crystal & space group & system & functional & remark & cell volume per atom [Å³ per atom] & observed \\
\hline
magnesium metavanadate (MgV$_{2}$O$_{6}$) & C2/m & uniaxial strain ε = +1.6% along [100] & PET-MAD-S 1.6 (machine-learned potential) & - & 13.4 & unstrained MgV2O6 (C2/m): volume 11.28 Å³/atom (diffraction) \\
Ti$_{2}$RuNiSi$_{2}$ & R-3m & - & LDA & - & 14.8 & - \\
NaTlZn$_{2}$F$_{6}$ & Pmm2 & - & PBEsol & - & 13.4 & - \\
Ti2TaNb2N5 & C2/m & +1% biaxial strain in the (010) plane & PBEsol & - & 10.2 & - \\
Cr$_{8}$AgO$_{13}$ & R-3 & - & PBE+U & - & 11.2 & - \\
CsGe & Cmcm & - & PBEsol & - & 38.1 & CsGe (P-43n): volume 39.77 Å³/atom (296 K, diffraction) \\
Tl$_{5}$Ga$_{3}$ & C2/m & - & PBEsol & - & 24.6 & - \\
trigonal tellurium & P3$_{1}$21 & - & PET-OMat-S (machine-learned potential) & doubtful: it relaxed to a cell whose proportions differ from the given one's by over 8% & 35.2 & volume 34.00 Å³/atom (diffraction) \\
Cd$_{3}$ZnS$_{2}$Se$_{2}$ & Pm & biaxial ε$_{∥}$ = +2.4%, (001) plane & SevenNet-0 (machine-learned potential) & - & 27.1 & - \\
Ag2PdBr4 & P4/mmm & - & RPBE & - & 30.0 & - \\
SrHgF3 & R3c & - & PBE & - & 19.7 & - \\
MgZn$_{5}$Te$_{6}$ & R3 & - & SevenNet-0 (machine-learned potential) & - & 30.4 & - \\
YBiIn$_{2}$O$_{6}$ & P-3m1 & biaxial ε$_{∥}$ = +1.5%, (0001) plane & PBEsol & - & 14.8 & - \\
SnSiGe$_{2}$ & P6$_{3}$mc & biaxial ε$_{∥}$ = -0.8%, (0001) plane & MACE-MPA-0 (machine-learned potential) & - & 25.3 & - \\
Mg5Zn2O7 & C2/m & - & r2SCAN & - & 9.4 & - \\
2H-barium manganite & P6$_{3}$/mmc & biaxial ε$_{∥}$ = +2%, (10-10) plane & PBEsol & not the ground state & 13.9 & unstrained BaMnO3 (P63/mmc): volume 13.54 Å³/atom (diffraction) \\
CdZn$_{2}$Te$_{3}$ & P3m1 & uniaxial strain ε = +2% along [1-100] & r2SCAN & - & 31.0 & - \\
hcp scandium & - & - & MACE-MPA-0 (machine-learned potential) & - & 24.3 & volume 24.97 Å³/atom (diffraction) \\
GaAlB$_{2}$P$_{4}$ & Pmm2 & - & rev-vdW-DF2 & - & 16.4 & - \\
cubic LaFeO3 & Pm-3m & - & AM05 & - & 11.0 & LaFeO3 (Pnma): volume 12.10 Å³/atom (50 K, diffraction) \\
Mg3SbBi & P3m1 & -1.6% biaxial strain in the (0001) plane & PBEsol & - & 26.0 & - \\
Cu$_{2}$H$_{2}$OS & Pm & uniaxial strain ε = -0.8% along [010] & PBE & - & 11.9 & - \\
Si$_{6}$Ge$_{5}$Sn & P3m1 & uniaxial strain ε = +2% along [0001] & PET-OMat-S (machine-learned potential) & - & 23.2 & - \\
BSbO$_{4}$ & P6$_{4}$22 & - & MACE-MPA-0 (machine-learned potential) & - & 14.9 & - \\
KHg & P-1 & - & MACE-MPA-0 (machine-learned potential) & - & 39.8 & volume 36.73 Å³/atom (diffraction) \\
La2ScTiO6 & Fm-3m & - & MACE-MPA-0 (machine-learned potential) & - & 12.8 & - \\
HfSi$_{2}$CGe$_{2}$ & Imm2 & - & PET-OMat-S (machine-learned potential) & - & 18.7 & - \\
ditantalum nitride (Ta$_{2}$N) & I4$_{1}$/amd & - & PBE & - & 13.2 & - \\
copper monosulfide (CuS) & P4$_{2}$/mmc & - & PBE & - & 18.4 & CuS (P63/mmc): volume 17.04 Å³/atom (diffraction) \\
rock-salt chromium nitride & Fm-3m & - & PBE & not the ground state & 9.1 & volume 8.92 Å³/atom (diffraction) \\
aluminum arsenide (AlAs) & - & biaxial ε$_{∥}$ = +1.6%, (110) plane & RPBE & - & 25.0 & unstrained AlAs (F-43m): volume 22.67 Å³/atom (diffraction) \\
Si$_{2}$CGe & Pmn2$_{1}$ & biaxial ε$_{∥}$ = -2.25%, (001) plane & GFN1-xTB (tight binding) & - & 15.8 & - \\